First-principles data

Q: What does PBE give for ordered In$_{0.5}$Al$_{0.5}$P$_{0.75}$As$_{0.25}$ (R3m, #160) ((0001) plane strained biaxially by -3.6%, remaining dimensions unchanged)?
A: The conduction-band effective mass is 0.29 m_e.

Q: What does PBE+U give for CdCoO2 (Pmc21) (spins alternating (100) planes)?
A: The net magnetization is 0.00 μB/atom.

Task: estimate the LDA result for alpha-manganese monosulfide (Fm$\bar{3}$m, #225) (remark: not the ground state; doubtful).
Answer: bulk modulus K 79 GPa
Measurements on MnS (Fm-3m) find a bulk modulus of 72 GPa (alabandite, powder, isothermal, static compression).

Q: What does r²SCAN+rVV10 give for Sn$_{3}$NbO$_{8}$ (R$\bar{3}$m, #166) (2.5 GPa)?
A: The volume is 10.7 A^3/atom.

Task: estimate the PET-OMAD-S (machine-learned potential) result for TiSi (Cmmm) (-1.2% biaxial strain in the (100) plane).
Answer: volume 14.0 A^3/atom

Task: estimate the PET-OMat-S (machine-learned potential) result for ordered Sn$_{0.5}$Ge$_{0.4}$Si$_{0.1}$ (Cm, #8) (uniaxial strain ε = +3% along [010]).
Answer: strain energy 5.555 meV atom⁻¹ and uniaxial stress σ (positive in tension) 2.024 GPa

Task: estimate the MACE-MPA-0 (machine-learned potential) result for LiNa$_{2}$SbO$_{4}$ (P$\bar{6}$m2, #187) (biaxially strained by +0.5% in the (0001) plane).
Answer: lowest ω$_{opt}$(Γ) (< 0 if imaginary) 95.45 cm^-1

Q: What does PBE+D3(BJ) give for ordered Mg$_{0.25}$Cd$_{0.25}$Zn$_{0.5}$Te (P$\bar{4}$m2, #115)?
A: The hole eff. mass (directional harmonic avg.) is 0.235 m_e.

Task: estimate the PBEsol result for Ta$_{2}$TiGe$_{2}$Si$_{4}$ (C2, #5) (remark: doubtful: it includes the strain energy of another functional's geometry).
Answer: E$_{f}$ -0.53 eV atom⁻¹

Q: What does PBEsol give for Li$_{7}$SbO$_{6}$ (R3, #146)?
A: The computed energy band gap is 3.71 eV.

Task: estimate the rigid-ion Morse (force field) result for SrZnO$_{2}$ (strontium zinc oxide) (P4/mmm, #123).
Answer: bulk modulus K 92 GPa

Task: estimate the PBE result for Mn$_{2}$Zr$_{3}$Si$_{3}$ (Amm2, #38).
Answer: net magnetization 0.35 μB/atom

Q: What does PBE give for Al$_{3}$As$_{2}$PO$_{12}$ (C2, #5) (uniaxial ε_[001] = +1.6%, ε$_{⊥}$ = 0)?
A: The conduction-band effective mass is 0.65 m_e.

Q: What does SevenNet-0 (machine-learned potential) give for ordered Hf$_{0.5}$Zr$_{0.5}$NbO$_{4}$ (P$\bar{4}$m2, #115) (biaxially strained by -1.5% in the (001) plane)?
A: The volume is 11.1 A^3/atom.

Q: What does PBE give for rock-salt holmium bismuthide (strained +1.5% in shear between [110] and [001])?
A: The DOS within ~0.2 eV of E$_{F}$ is 8.902 states/eV per atom, the avg. Fermi velocity v$_{F}$ is 0.338 10⁵ m/s, the spin polarization near the Fermi level is -96.10 % and the largest single-site spin moment (m$_{max}$) is 3.631 Bohr magnetons.
Experimentally, HoBi (Fm-3m) has an ordered moment of 10.3 μB (for Ho, give or take 0.6, at a low temperature, by neutron diffraction, on a single crystal).

Task: estimate the r2SCAN result for ordered Zr$_{0.5}$Ti$_{0.5}$O$_{2}$ (P$\bar{4}$m2, #115).
Answer: computed energy band gap 2.83 eV
Experiment gives Zr0.5Ti0.5O2 (alloy, Pbcn) a band gap of 3.65 eV (diffuse reflectance at room temperature).

Q: What does LDA give for BaGeF$_{2}$I$_{2}$ (R$\bar{3}$m, #166)?
A: The volume is 26.1 A^3/atom.

Q: What does PBEsol give for Heusler InCo$_{2}$Fe (Fm$\bar{3}$m, #225) (uniaxial strain ε = -2% along [111]) (remark: doubtful)?
A: The DOS within ~0.2 eV of E$_{F}$ is 0.325 states/eV per atom and the spin polarization near the Fermi level is 27.74 %.

Q: What does PBEsol give for Li2ClI (P3m1) (remark: without LO-TO splitting)?
A: The highest optical phonon frequency at Γ is 391 cm^-1.

Q: What does LDA+U give for SnTiCa$_{2}$O$_{6}$ (Amm2, #38)?
A: The computed energy band gap is 2.72 eV.

Q: What does PBE+D3 give for wurtzite cadmium selenide (uniaxial strain ε = +3% along [0001])?
A: The lowest ω$_{opt}$(Γ) (< 0 if imaginary) is 27.22 cm^-1.

Task: estimate the SevenNet-0+D3(BJ) (machine-learned potential) result for Sn$_{2}$HfSiO$_{8}$ (C2/m, #12).
Answer: bulk modulus K 208 GPa

Q: What does MACE-MPA-0 (machine-learned potential) give for AlGa$_{2}$P$_{3}$ (I$\bar{4}$m2, #119) (biaxially strained by -1.5% in the (001) plane)?
A: The volume is 20.5 A^3/atom.

Task: estimate the PBE+rVV10L result for Co$_{3}$Ru$_{3}$Ta$_{2}$ (Pmmm, #47).
Answer: E$_{f}$ -0.20 eV atom⁻¹

Task: estimate the PBEsol result for ordered HfS$_{0.5}$SeTe$_{0.5}$ (P3m1, #156) (biaxially strained by +2.4% in the (0001) plane).
Answer: DOS within ~0.2 eV of E$_{F}$ 0.163 states/eV per atom

Task: estimate the vdW-DF-cx result for CdKCO$_{3}$F (P$\bar{6}$m2, #187).
Answer: computed energy band gap 1.75 eV
Measurements on CdKCO3F (P-6m2) find an optical gap of 5.46 eV (powder, UV-vis diffuse reflectance).

Q: What does PBEsol give for Nb$_{2}$O$_{5}$ (niobia) (I4/mmm, #139)?
A: The lattice parameter a is 5.226 Å, the length of lattice vector c is 9.606 Å, the D$_{calc}$ is 3.365 g/cc and the average nearest-neighbor distance ⟨d$_{NN}$⟩ is 1.904 Å.
Experimentally, Nb2O5 (phase not stated) has a density of 4.47 g/cm³.

Q: What does PBE+D3(BJ) give for ordered WSe$_{0.25}$Te$_{1.75}$ (Pm, #6)?
A: The E$_{f}$ is -0.11 eV atom⁻¹.

Task: estimate the SevenNet-l3i5 (machine-learned potential) result for AgCo (Pm$\bar{3}$m, #221).
Answer: volume 14.8 A^3/atom

Q: What does SCAN give for Ge2ZrHfO6 (Amm2)?
A: The conduction-band effective mass is 0.56 m_e.

Q: What does PBEsol+U give for ordered Mg$_{0.8}$Zn$_{0.2}$Se (I4/m, #87)?
A: The conduction-band effective mass is 0.30 m_e.

Task: estimate the r2SCAN result for coloradoite (mercuric telluride).
Answer: shear modulus (VRH average) 13.68 GPa, Hill-averaged Young's modulus 36.85 GPa, elastic stiffness constant C$_{11}$ 50.18 GPa, elastic stiffness constant C$_{12}$ 34.96 GPa, elastic stiffness constant C$_{44}$ 20.26 GPa and Poisson's ratio (Hill) 0.347
As measured, it has a shear modulus of 14.6 GPa (290 K, Hill average from single-crystal stiffnesses), a Young's modulus of 39.4 GPa (290 K, Hill average from single-crystal stiffnesses), a C11 of 53.86 GPa (single crystal, 290 K, ultrasonic), a C12 of 36.76 GPa (single crystal, 290 K, ultrasonic), a C44 of 20.4 GPa (single crystal, 290 K) and a Poisson's ratio of 0.344 (isotropic average of measured elastic constants).